We ran HSE06+D3 on alpha-platinic oxide in P63mc and found that its computed lowest direct bandgap is 3.78 eV, its computed band gap with SOC is 3.22 eV, its mass density is 10.98 g/cm3 and its decomposition energy ΔEd (compound minus competing phases) is 86 meV/atom. As measured, PtO2 (P-3m1) has a band gap of 1.3 eV (film, optical). As measured, PtO2 (phase not stated) has a density of 10200 kg/m³ (298 K).
When CuInSeS in Cc is calculated with hybrid DFT (HSE06), the computed lowest direct bandgap is 1.08 eV, the mass density is 5.19 g/cm3 and the decomposition energy ΔEd (compound minus competing phases) is 3 meV/atom. Measurements on CuInSeS (alloy, I-42d) find a band gap of 1.2 eV.
We ran hybrid DFT (HSE06) on TbSBr in P21/c (remark: 4f levels left out) and found that its computed lowest direct bandgap is 3.60 eV.
When AgZn2GaSe4 in I-42m is calculated with hybrid DFT (HSE06), the computed lowest direct bandgap is 1.77 eV, the computed band gap with SOC is 1.68 eV, the mass density is 5.37 g/cm3 and the decomposition energy ΔEd (compound minus competing phases) is 8 meV/atom.
When FeIrO4 in I41md is calculated with r2SCANh, the computed lowest direct bandgap is 1.01 eV, the mass density is 8.27 g/cm3 and the decomposition energy ΔEd (compound minus competing phases) is 24 meV/atom.
When C in Fd-3m is calculated with hybrid DFT (HSE06), the computed lowest direct bandgap is 6.99 eV. When it is measured, the smallest direct gap is 7.3 eV (diamond).
We ran hybrid DFT (HSE06) on Cd2B2O5 in P-1 and found that its computed lowest direct bandgap is 4.34 eV, its computed band gap with SOC is 4.31 eV, its mass density is 5.10 g/cm3 and its decomposition energy ΔEd (compound minus competing phases) is -3 meV/atom.
We ran hybrid DFT (HSE06) on chalcopyrite BeSnP2 and found that its computed lowest direct bandgap is 1.77 eV.
We ran hybrid DFT (HSE06) on Ba2TbWO6 in Fm-3m (remark: 4f levels left out) and found that its computed lowest direct bandgap is 1.03 eV.
We ran optB88-vdW on AlSiTe3 in P-31m and found that its computed lowest direct bandgap is 1.22 eV.
When BaLa2O4 in Fd-3m is calculated with hybrid DFT (HSE06), the computed lowest direct bandgap is 4.86 eV, the computed band gap with SOC is 4.82 eV, the mass density is 5.56 g/cm3 and the decomposition energy ΔEd (compound minus competing phases) is -2 meV/atom.
When Sr2GaSbO6 in I4/m is calculated with hybrid DFT (HSE06), the computed lowest direct bandgap is 3.34 eV.